Simulation summary

ZnGeO3 in #167; MACE-MPA-0 (machine-learned potential); V/N: 9.9 Å^3/atom
LuGa2Al4P7 in #44; r²SCAN; hole conductivity effective mass (directional harmonic mean): 0.527 m_e
Ba2CuO2F in #166; GGA-PBEsol; single-crystal elastic constant C33: 50.41 GPa; single-crystal elastic constant C44: 13.29 GPa; Hill-averaged Poisson ratio: 0.377; polycrystalline longitudinal sound velocity: 3.640 km/s; aggregate shear-wave velocity VS: 1.620 km/s; θD from elastic constants: 197.1 K
FeCo5Ga2 in I4/mmm; GGA-PBEsol; magnetic moment per atom: 1.13 Bohr magnetons per atom
W3TiC2Ge2 in #156; r²SCAN; formation energy: -0.16 eV/atom
A15 Mo3Ge in #223, external pressure of 4.5 GPa; r²SCAN; V/N: 14.8 Å^3/atom
Pb2FeTaO6 in #25, +2% strain along the [001] axis, no transverse cell relaxation; LAK (remark: not the ground state); theoretical bandgap energy: 0.76 eV
Zn3Hg3S5Se in #1; GGA-PBEsol; V/N: 22.6 Å^3/atom
NbRu3O8 in #12, external pressure of 10 GPa; r²SCAN; V/N: 10.5 Å^3/atom
Al4InGaP4As2 in #8; GFN1-xTB (tight binding); V/N: 22.3 Å^3/atom
USiS in #129, +2.4% (001) biaxial strain, out-of-plane dimension fixed; r²SCAN (remark: doubtful); strain energy: 17.85 meV atom⁻¹; mean in-plane stress σ∥ (positive = tensile): 5.702 GPa
Zn2Pb3S3Se2 in #166; PET-OMat-S (machine-learned potential); single-crystal elastic constant C11: 58.05 GPa; single-crystal elastic constant C12: 63.81 GPa; single-crystal elastic constant C13: 43.91 GPa; single-crystal elastic constant C33: 94.37 GPa; single-crystal elastic constant C44: 17.95 GPa
Ba3Pb2Ge2 in #71; GGA-PBEsol; density of electronic states g(E) within roughly 0.2 eV on either side of the Fermi level: 0.586 states/eV per atom
CsPuCO5 in #194; GGA-PBEsol; magnetic moment per atom: 0.38 Bohr magnetons per atom
CdTiGa2 in #123; PET-MAD-S 1.6 (machine-learned potential); bulk modulus: 91 GPa
WHf2SSe5 in Cm; MACE-MPA-0 (machine-learned potential) (remark: doubtful: it includes the strain energy of another functional's geometry); formation energy: -1.01 eV/atom
Pb2SeS in P4/mmm, +3% shear strain between [001] and [110]; DFT-LDA; strain energy: 1.527 meV atom⁻¹; τ_shear: 0.631 GPa
Y4Al3GaO12 in #2; GGA-PBEsol; V/N: 10.3 Å^3/atom
HfMo3C2N2 in #166; DFT-LDA; density of electronic states g(E) within roughly 0.2 eV on either side of the Fermi level: 0.707 states/eV per atom
Ti4CuNi in #123, external pressure of 4 GPa; HSE; theoretical bandgap energy: 0.00 eV
WCl6 in R-3, +4.5% shear strain between [1-100] and [11-20]; DFT-LDA; theoretical direct band gap: 1.687 eV
C38H52N2S2 in P-1; rVV10 (remark: doubtful: the cell isn't fully relaxed); V/N: 8.5 Å^3/atom [lab value: volume 8.95 Å³/atom (100 K, diffraction)]
TaTiCo2 in #123, ε_[001] = -1.5%, uniaxial; r²SCAN; density of electronic states g(E) within roughly 0.2 eV on either side of the Fermi level: 1.227 states/eV per atom; average electron speed at the Fermi level: 3.225 10⁵ m/s; strain energy: 0.831 meV atom⁻¹; axial stress under uniaxial loading (tensile positive): -2.154 GPa
In2AlTeSe2 in #8, (001)-plane biaxial strain: -1%; DFT-LDA; theoretical direct band gap: 0.872 eV